Formula; Symmetry; Functional; Remark; Enthalpy of formation [eV atom⁻¹]; experiment
AlGaBaTe4; P4/nbm; PBEsol; -; -0.8; -
ordered Zr0.5Ti0.5Pd3; P63/mmc; SevenNet-l3i5 (machine-learned potential); -; -0.7; -
In2CuAgS4; I-42m; N12; -; -0.4; -
IrF3; R-3c; HSE06; -; -1.5; formation enthalpy -1013 kJ/mol for Ir2F6 (0 K)
ordered LaGa0.8Al0.2; P4/mmm; r2SCAN; -; -0.6; -
IrLaGe2; Cmcm; PET-OMAD-S (machine-learned potential); -; -0.8; -
CuTi5; Cmmm; SevenNet-0 (machine-learned potential); -; 0.0; -
ZnMg2S2Se; Cmc21; HSE06; -; -1.3; -
W2Te3Se3; P-1; r²SCAN+rVV10; -; -0.1; -
AlZn2Cu; I4/mmm; r2SCAN; -; 0.0; -
Al4AuPd3Ca4Ge4; R3m; PBEsol; -; -0.6; -
Y3Pt2Si3; Cmcm; optPBE-vdW; doubtful: it includes the strain energy of another functional's geometry; -1.1; -